compound, space group, case, measured, theory, remark, result
RhO2, P4_2/mnm, -, "a = 4.486, c = 3.088 Å (rutile), density = 7.2 g/cm³", GGA-PBEsol, -, unit-cell edge length a 4.476 angstrom; lattice constant c 3.086 angstrom; density 7.246 g cm⁻³; ⟨d_NN⟩ 1.944 angstrom; shortest interatomic distance involving Rh 1.944 angstrom
NbAs, P-6m2, -, "NbAs (I41md): band gap = 0 eV (a metal, no gap)", r²SCAN, -, calculated band-gap energy 0.0 eV
Ag3Cu2NiSn2, Pm, +3% biaxial strain in the (001) plane, -, PET-OMat-S (machine-learned potential), -, cell volume per atom 17 Å^3/atom
La2Si2O7, P2_1/m, +1.5% biaxial strain in the (001) plane, -, r²SCAN+D3(BJ)-ATM, -, static dielectric constant κ 11
zinc-blende Si0.5Ge0.5, -, -1.2% biaxial strain in the (110) plane, -, Tersoff (force field), -, cell volume per atom 21 Å^3/atom
La2FeCu6Cd3, P2/m, -, -, GGA-PBE, -, formation energy from the elements -0.1 eV per atom
Sr2LaTaAs4, C2/m, +0.5% uniaxial strain along [010], -, GGA-PBE, -, electronic density of states near the Fermi level (within about 0.2 eV) 0.206 states/eV per atom; strain energy 0.155 meV atom⁻¹; axial stress under uniaxial loading (tensile positive) 0.385 GPa
K2SiO3, C2/c, -, -, HSEsol, -, calculated minimum direct energy gap 4.229 eV
ordered AlAs0.5P0.5, P-4m2, -1.5% uniaxial strain along [001], -, GLLB-SC, -, calculated minimum direct energy gap 2.303 eV
GeSi2N4, Pm, -1.5% uniaxial strain along [010], -, PET-OMAD-S (machine-learned potential), -, strain energy 3.319 meV atom⁻¹; axial stress under uniaxial loading (tensile positive) -6.474 GPa
CrTaS4, P-6m2, at 0.5 GPa, -, DFT-LDA, -, electronic density of states near the Fermi level (within about 0.2 eV) 0.431 states/eV per atom
Ag5AsS4, Cmc2_1, -, -, HSEsol, -, calculated minimum direct energy gap 1.659 eV
Fe2HfTiO6, R3, at 3 GPa, -, DFT-LDA, -, unit-cell edge length a 4.812 angstrom; lattice constant c 14.05 angstrom; density 7.674 g cm⁻³; ⟨d_NN⟩ 1.923 angstrom; shortest Hf nearest-neighbour distance 2.002 angstrom; longest center-to-vertex distance in the Hf coordination polyhedron 2.113 angstrom
AgFeVO4, Imma, -, -, PBE+U, -, formation energy from the elements -1.7 eV per atom
AlBN2, C2/m, -, -, DFT-LDA, -, calculated minimum direct energy gap 2.834 eV
AlB3N4, Imm2, -, -, GFN1-xTB (tight binding), doubtful: it relaxed to a cell whose proportions differ from the given one's by over 8%, cell volume per atom 12 Å^3/atom
Hg2MgZnS4, P3m1, P3m1 order with 30% unlike pairs, -, GLLB-SC, -, calculated band-gap energy 1.3 eV
AgIn, R-3m, -, -, GGA-PBEsol, -, cell volume per atom 20 Å^3/atom
In2GaSb2As, Imm2, -, -, r²SCAN, -, elastic-constant Debye temperature T_D 231.5 K
In3Te4, Fd-3m, -, -, r²SCAN+D4, doubtful: it includes the strain energy of another functional's geometry, formation energy from the elements -0.4 eV per atom
Ga5YN6, P3m1, -, -, r²SCAN, -, "mean electronic dielectric constant ε_∞ 6.059; n_avg (long-wavelength limit, mean over directions) 2.462"
PbSnZr2O6, P4/mmm, -, -, GGA-PBE, doubtful, CBM effective mass 0.27 m₀
In3GaSe4, -, "sheet, +1% biaxial strain in its plane", -, PET-MAD-S 1.6+D3(BJ) (machine-learned potential), -, strain energy 1.584 meV atom⁻¹; avg. in-plane σ_2D (tension > 0) 0.735 N/m
NbRuCo, Imma, -, -, AM05, -, calculated band-gap energy 0.0 eV